r2SCAN+U predicts that Cr$_2$MgO$_4$ (space group Cmcm) has a B$_0$ of 202 GPa. When it is measured, the bulk modulus is 185.4 GPa (with its pressure derivative fixed at 4, by x-ray diffraction under pressure).

LAK predicts that EuK$_2$GeSe$_5$ (space group P2$_1$/c) has a spin magnetic moment μ$_S$ on the europium atom of 6.88 μB.

r2SCAN0 gives baghdadite (ZrCa$_3$Si$_2$O$_9$) a calculated smallest valence-to-conduction band separation at the same k-point of 7.71 eV.

HSE06, corrected for spin-orbit coupling predicts that half-Heusler SnPtHf has a calculated smallest valence-to-conduction band separation at the same k-point of 2.50 eV.